Calculated properties

Crystal & Space group & Case & Theory & Remark & Result & measured \\
\hline
orthorhombic MgScInS4 & Imma & - & HISS & - & calculated largest gap near E_F 2.245 eV; calculated E_LUMO − E_HOMO 2.245 eV & - \\
monoclinic Ge7S3Se2Te2 & Cm & - & evGW0@r²SCAN & doubtful & calculated largest gap near E_F 0.258 eV; calculated E_LUMO − E_HOMO 0.258 eV & - \\
trigonal SrCuO6I & P312 & - & r²SCAN0 & - & calculated largest gap near E_F 3.740 eV; calculated E_LUMO − E_HOMO 3.740 eV; maximum atom-resolved spin moment 1.079 μ_B & - \\
thortveitite-type indium disilicate & - & Co_In center, 1 in 6 & RS-DDH & - & calculated largest gap near E_F 4.378 eV; calculated E_LUMO − E_HOMO 4.378 eV; total spin moment per cell 4 μ_B; maximum atom-resolved spin moment 3.266 μ_B & - \\
InGa5AlP7 & Imm2 & Zn substituting for Ga (site 3 of 5), 1 in 10 & r²SCAN+D3(BJ)-ATM & - & calculated largest gap near E_F 1.408 eV; calculated E_LUMO − E_HOMO 0.000 eV & - \\
2H-tungsten telluride & P63/mmc & - & LDA & - & calculated largest gap near E_F 0.856 eV; calculated E_LUMO − E_HOMO 0.856 eV & WTe2 (1T', 6-layer polytype): band gap 0.06 eV (quantum spin Hall monolayer on bilayer graphene/6H-SiC, ARPES) \\
wolframite-type magnesium molybdate & P2/c & Zr_Mg center, 1 in 4 & DSH & doubtful & calculated largest gap near E_F 2.176 eV & MgMoO4 (C2/m): optical gap 4.97 eV (the energy at which the edge's Urbach tails converge, from 100 to 500 K, by optical absorption, on a single crystal) \\
trigonal ordered InP0.625As0.375 & P3m1 & In_i[0] center, 48-atom cell & r²SCAN+D3(BJ) & - & calculated largest gap near E_F 0.278 eV; calculated E_LUMO − E_HOMO 0.000 eV & - \\
monoclinic LiScAs2O7 & C2 & S_O center (site 1 of 4), 1 in 21 & HSEsol & - & calculated largest gap near E_F 5.118 eV; calculated E_LUMO − E_HOMO 5.118 eV & - \\
WMo3Se8 & Imm2 & neutral Se vacancy (site 2 of 4), 24-atom cell & CAM-B3LYP & - & calculated largest gap near E_F 2.631 eV; calculated E_LUMO − E_HOMO 2.631 eV & - \\
delafossite CuAlO2 & R-3m & Ge substituting for Cu, 1 in 7 & r²SCAN+D3(BJ)-ATM & - & calculated largest gap near E_F 1.082 eV; calculated E_LUMO − E_HOMO 0.000 eV & - \\
orthorhombic Mg2NiO4 & Imma & - & HSE06 & - & calculated largest gap near E_F 2.086 eV; calculated E_LUMO − E_HOMO 2.086 eV & - \\